fcc Pd by OFR2 -> isotropic shear modulus 50.0 GPa, isotropic Young's modulus 138 GPa, isotropic Poisson's ratio 0.382, elastic constant C11 231 GPa, elastic constant C12 177 GPa, elastic constant C13 177 GPa; vs measured: shear modulus 48.1 GPa (293 K), Young's modulus 121 GPa (fcc, 293 K, dynamic), Poisson's ratio 0.39 (296 K, annealed), C11 227 GPa (fcc, 300 K), C12 177.1 GPa (single crystal, 293 K, ultrasonic)
AlYO₃ (Pnma) by revPBE -> isotropic shear modulus 107 GPa, isotropic Young's modulus 269 GPa, isotropic Poisson's ratio 0.252, elastic constant C11 285 GPa, elastic constant C12 123 GPa, elastic constant C13 109 GPa
delafossite CrPdO₂ by r2SCAN+rVV10 -> isotropic shear modulus 72.1 GPa, isotropic Young's modulus 193 GPa, isotropic Poisson's ratio 0.336, elastic constant C11 261 GPa, elastic constant C12 111 GPa, elastic constant C13 144 GPa
otavite (CdCO₃) by r2SCAN+D3 -> isotropic shear modulus 36.6 GPa, isotropic Young's modulus 98.9 GPa, isotropic Poisson's ratio 0.350, elastic constant C11 200 GPa, elastic constant C12 106 GPa, elastic constant C13 85.1 GPa
AlScO₃ perovskite by revPBE -> isotropic shear modulus 110 GPa, isotropic Young's modulus 278 GPa, isotropic Poisson's ratio 0.261, elastic constant C11 404 GPa, elastic constant C12 136 GPa, elastic constant C13 116 GPa; vs measured: shear modulus 140 GPa (perovskite, isotropic aggregate value)
beta-FeB by rev-vdW-DF2 -> isotropic shear modulus 139 GPa, isotropic Young's modulus 360 GPa, isotropic Poisson's ratio 0.298, elastic constant C11 380 GPa, elastic constant C12 258 GPa, elastic constant C13 195 GPa; vs measured: Young's modulus 588.4 GPa (orthorhombic), Poisson's ratio 0.15
hauerite (MnS₂) (Pa3̄) by HSE06+D3 (remark: D3 may have made this false) -> isotropic shear modulus 41.1 GPa, isotropic Young's modulus 104 GPa, isotropic Poisson's ratio 0.264, elastic constant C11 138 GPa, elastic constant C12 41.4 GPa, elastic constant C13 41.4 GPa
BN (F-43m) by r2SCAN -> isotropic shear modulus 402 GPa, isotropic Young's modulus 897 GPa, isotropic Poisson's ratio 0.115, elastic constant C11 822 GPa, elastic constant C12 172 GPa, elastic constant C13 172 GPa; vs measured: shear modulus 399 GPa (zincblende, single crystal, Brillouin scattering), Young's modulus 850 GPa (cubic, ceramic, 298 K), Poisson's ratio 0.15 (cubic), C11 820 GPa (cubic, 298 K), C12 190 GPa (cubic, 298 K)
δ-Ni₂Si by vdW-DF-cx -> isotropic shear modulus 66.9 GPa, isotropic Young's modulus 181 GPa, isotropic Poisson's ratio 0.356, elastic constant C11 251 GPa, elastic constant C12 158 GPa, elastic constant C13 154 GPa; vs measured: Young's modulus 160.88 GPa
InCuTe₂ (I4̄2d) by rev-vdW-DF2 -> isotropic shear modulus 18.7 GPa, isotropic Young's modulus 49.3 GPa, isotropic Poisson's ratio 0.319, elastic constant C11 60.7 GPa, elastic constant C12 38.4 GPa, elastic constant C13 37.5 GPa; vs measured: Young's modulus 64 GPa (chalcopyrite, ultrasound), Poisson's ratio 0.313
alpha-quartz-type GaAsO4 (P3121) by rev-vdW-DF2 -> isotropic shear modulus 21.4 GPa, isotropic Young's modulus 53.9 GPa, isotropic Poisson's ratio 0.258, elastic constant C11 53.8 GPa, elastic constant C12 22.3 GPa, elastic constant C13 24.4 GPa; vs measured: C11 59.32 GPa (single crystal, Brillouin spectroscopy), C12 21.1 GPa (single crystal, Brillouin spectroscopy)
rock salt SrTe (Fm3̄m) by revPBE+D3 -> isotropic shear modulus 22.5 GPa, isotropic Young's modulus 55.8 GPa, isotropic Poisson's ratio 0.241, elastic constant C11 92.6 GPa, elastic constant C12 7.4 GPa, elastic constant C13 7.4 GPa